Calculated properties

At the r²SCAN level, Rb₂BiSbO₄ (C2) shows a volume of 21.2 Å³/atom.

According to GGA-PBEsol, MgCd₂Zn₃S₆ (P3m1) has a volume of 21.5 Å³/atom.

According to GGA-PBEsol, ordered CaIn₀.₅Ga₀.₅P (P4mm) (at 3 GPa) has a volume of 22.3 Å³/atom.

At the HSE level, Ba₂AgMg (Amm2) shows a volume of 41.8 Å³/atom.

According to r²SCAN, Cd5HgSTe5 (P3m1) has a volume of 33.6 Å³/atom.

Measurements on SrMnSn (P4/nmm) find a volume of 27.89 Å³/atom (diffraction). According to r2SCAN+rVV10, SrMnSn (P4/nmm) has a volume of 27.6 Å³/atom.

At the HSE level, ZrRhAl5 (P4/mmm) shows a volume of 16.8 Å³/atom.

According to r2SCAN+SOC, IrAl2 (Immm) has a volume of 14.0 Å³/atom.

According to r²SCAN, NaIBr2 (R-3m) has a volume of 37.2 Å³/atom.

Measurements on unstrained CdSe (P63mc) find a volume of 28.05 Å³/atom (diffraction). At the HSE level, zinc-blende cadmium(II) selenide (F4̄3m) ((110) in-plane biaxial strain of -3%) shows a volume of 28.1 Å³/atom.

According to TM, ordered Hf₀.₅Ti₀.₅B₂ (P6/mmm) has a volume of 9.1 Å³/atom.

According to SCAN, Sc₂AlN₃ (P3̄m1) ((0001) in-plane biaxial strain of -0.5%) has a volume of 10.3 Å³/atom.

At the GGA-PBEsol level, LaY₃Ag₄Te₈ (P1) shows a volume of 29.0 Å³/atom.

At the PET-OMat-S (machine-learned potential) level, ordered Sr₀.₅Ca₀.₅Sc₂O₄ (F4̄3m) ((110) in-plane biaxial strain of +1.5%) shows a volume of 14.3 Å³/atom.

At the r²SCAN level, Ta₂VSiC₄ (P3m1) shows a volume of 12.5 Å³/atom.

At the HSE level, ZrTaFe₂ (P4/mmm) (remark: doubtful) shows a volume of 16.7 Å³/atom.

At the r²SCAN level, Mo₂CSi (P6₃/mmc) shows a volume of 12.8 Å³/atom.

At the HSE12 level, Lu₃CuO₆ (P1̄) shows a volume of 12.2 Å³/atom.

According to LDA, YIrAl₂ (Cmcm) has a volume of 18.1 Å³/atom.

At the r²SCAN level, CaBi (P63/mmc) (-1.6% biaxial strain in the (0001) plane) shows a volume of 33.8 Å³/atom.

At the HSE level, BSi₂As (I4̄2d) ((001) in-plane biaxial strain of +0.75%) shows a volume of 16.3 Å³/atom.

At the vdW-DF-C09 level, MgSc₂Sn (P4/mmm) shows a volume of 21.7 Å³/atom.

According to PET-OMat-S (machine-learned potential), Ir₂CuAl (Fm3̄m) has a volume of 13.5 Å³/atom.

At the r2SCAN+D3(BJ) level, gamma-indium(II) selenide (R3m) (uniaxial strain ∥ [11̄00]: -1.5%) shows a volume of 29.4 Å³/atom.